Simulation summary

With r²SCAN, we obtain for monoclinic SnSb2Te4 [C2/m] (remark: doubtful: the cells may differ in a second way, such as a distortion that only some of them made, so their differences needn't come from the stated change) a volume of 32 Å3/atom. When SnSb2Te4 (R-3m) is measured, the volume is 31.94 Å³/atom (diffraction). With SevenNet-0 (machine-learned potential), we obtain for HgReO3 [Pm-3m] a volume of 12 Å3/atom. Calculations on Al3GaTe2Se2 [P3m1] with PET-OMat-S+D3(BJ) (machine-learned potential) yield a volume of 27 Å3/atom. Calculations on hexagonal lithium peroxide with MACE-MPA-0 (machine-learned potential) yield a volume of 9 Å3/atom. Experimentally, it has a volume of 8.47 Å³/atom (diffraction). With Stillinger-Weber (force field), we obtain for rhombohedral ordered Cd0.5Hg0.5S [R3m] a volume of 25 Å3/atom. With GGA-PBEsol, we obtain for wulfenite (lead molybdate) [I41/a] a volume of 15 Å3/atom. Measurements on it find a volume of 14.88 Å³/atom (diffraction). With GGA-PBE, we obtain for CsK2RbN2O16Br2 [C222] a volume of 18 Å3/atom. With GGA-PBE, we obtain for cubic Ag3Au5Zn8 [Pm-3m] a volume of 16 Å3/atom. Calculations on cubic In4P3N [P-43m] with PET-OMAD-S (machine-learned potential) yield a volume of 23 Å3/atom. With r²SCAN, we obtain for tetragonal ordered PbTe0.5S0.5 [P4/mmm] a volume of 31 Å3/atom. Calculations on 1T-platinum diselenide [P-3m1] with PBE+D3(BJ) yield a volume of 20 Å3/atom. Experimentally, PtSe2 (P-3m1) has a volume of 20.18 Å³/atom (diffraction). Calculations on orthorhombic ordered Si2.5Ge1.5C [Imm2] with GGA-PBEsol yield a volume of 16 Å3/atom. With GGA-PBEsol, we obtain for Mg3CdZn2O6 [Cm] a volume of 10 Å3/atom. Calculations on CoCuSi4 [R-3m] with GGA-PBEsol yield a volume of 13 Å3/atom. With GGA-PBE, we obtain for tetragonal ordered HgTe0.5Se0.5 [P-4m2] a volume of 34 Å3/atom. With PET-OMAD-S (machine-learned potential), we obtain for HfZrN2 [Pmmn] a volume of 12 Å3/atom. With GGA-PBEsol, we obtain for monoclinic MgCd4HgS6 [Cm] a volume of 25 Å3/atom. Calculations on trigonal Sc2AlN3 [P-3m1] with GGA-PBE yield a volume of 10 Å3/atom. With LDA, we obtain for half-Heusler lithium zinc phosphide a volume of 15 Å3/atom. As measured, it has a volume of 16.08 Å³/atom (diffraction). With GGA-PBE, we obtain for rhombohedral In2GaAl2As5 [R3m] a volume of 26 Å3/atom. Calculations on B2 NiAl [Pm-3m] with GGA-PBE yield a volume of 12 Å3/atom. Experimentally, it has a volume of 11.96 Å³/atom (diffraction). With Stillinger-Weber (force field), we obtain for rhombohedral Hg5SSe2Te2 [R3m] a volume of 30 Å3/atom. Calculations on Nb4N5 [I4/m] with GGA-PBE yield a volume of 11 Å3/atom. Experiment gives it a volume of 11.28 Å³/atom (diffraction). Calculations on ZnCdS2 [Cm] with PET-OMat-S (machine-learned potential) yield a volume of 23 Å3/atom.